Lu2O9Sc3Y in P3m1, trigonal, +1.5% biaxial strain in the (0001) plane by AM05 -> calculated bandgap 3.27 eV
MgPt in P213 by EAM (force field) -> volume per atom 18.0 Å^3/atom
BaSrHf2Ag4Bi4 in R3m by DFT (PBEsol) -> volume per atom 27.9 Å^3/atom
Ga4S3Te3 in C2/m, monoclinic, at 3 GPa by DFT-LDA -> D(E) averaged from about 0.2 eV below to about 0.2 eV above E_F 0.252 states/eV per atom
WSeTe in P63mc by DFT-LDA -> calculated lowest direct bandgap 1.368 eV
AgCl2Cu in P-4m2, tetragonal by MS2 -> ΔH_f -0.31 eV atom⁻¹
Ta3WC4 in C2/c by DFT (PBEsol) (remark: doubtful: it includes the strain energy of another functional's geometry) -> total energy minus that of the C2/m configuration in which 42% of pairs are unlike -0.686 meV per atom
BiSbSeTe2, 2D sheet by DFT (PBEsol) -> calculated bandgap 0.77 eV
CrF5Li in P21/c, monoclinic by PBE+U -> net magnetic moment μ 0.00 Bohr magnetons per atom
MnO6Sr2Te in I4/m, tetragonal by r2SCAN meta-GGA (remark: not the ground state) -> net magnetic moment μ 0.50 Bohr magnetons per atom
CuCrO2 in R-3m by DFT (PBE) (remark: not the ground state) -> calculated bandgap 1.05 eV [measured: band gap 3.2 eV]
MgMnOTe in Pm, monoclinic by DFT (PBE) -> volume per atom 17.1 Å^3/atom
clinoenstatite (MgO3Si) in P21/c, monoclinic, +0.8% biaxial strain in the (010) plane by r2SCAN meta-GGA -> volume per atom 10.5 Å^3/atom [measured: unstrained MgO3Si (P21/c): volume 10.39 Å³/atom (diffraction)]
CaCu2P2 in I4/mmm, tetragonal, on the lattice of CaPd2P2 by r2SCAN meta-GGA -> calculated bandgap 0.00 eV
PbTe2Zn in R-3m, rhombohedral by SevenNet-0 (machine-learned potential) -> volume per atom 29.4 Å^3/atom
C3Ge2Sn in Cm, monoclinic by DFT (PBEsol) -> ΔH_f 0.55 eV atom⁻¹
Au3Ge4PdSr2 in I212121, orthorhombic by r2SCAN meta-GGA -> ΔH_f -0.57 eV atom⁻¹
GaHF2 in P4/mmm by DFT (PBE) (remark: without LO-TO splitting) -> ω_max(Γ) 1829 cm^-1
Co3Fe4Pd in Cmmm, orthorhombic, on the lattice of Fe4Co3Ni by WC -> calculated bandgap 0.00 eV
ZrPtSi in Pnma, -1.5% biaxial strain in the (001) plane by DFT (PBEsol) -> lattice parameter along the a axis 6.484 Å, b 3.827 Å, lattice constant c 7.618 Å, calculated density 11.05 g/cm³, nearest-neighbor distance averaged over all atoms 2.546 Å, shortest bond length from Pt to its first coordination sphere 2.461 Å [measured: ZrPtSi (Pnma): a = 6.597, b = 3.902, c = 7.54 Å (powder XRD, on the paper's own axes)]
IrTi in Pm-3m by DFT (PBE) (remark: doubtful: the cell is unstable against strain in DFT) -> elastic tensor component C11 42.38 GPa, elastic tensor component C12 307.8 GPa, elastic tensor component C44 81.60 GPa
Au by DFT (PBE) -> elastic tensor component C44 27.78 GPa, ν_VRH 0.435, longitudinal sound velocity v_l (polycrystalline) 3.029 km/s, polycrystalline shear wave velocity 1.029 km/s, θ_D^el 133.2 K [measured: C44 42 GPa (fcc), Poisson's ratio 0.42, longitudinal speed of sound 3240 m/s (293 K, hard drawn), transverse speed of sound 1.19 km/s (polycrystal), Debye temperature 170 K (3-layer polytype, calorimetric, Debye curve fitted where Cm = half of 3R)]
O4TiZr in I-4m2, tetragonal, +1.2% uniaxial strain along [110] by PET-OMAD-S (machine-learned potential) -> strain energy E_s 0.747 meV per atom, σ (uniaxial, tension positive) 1.562 GPa
TiZrS4 in P-3m1 by rSCAN -> calculated bandgap 0.50 eV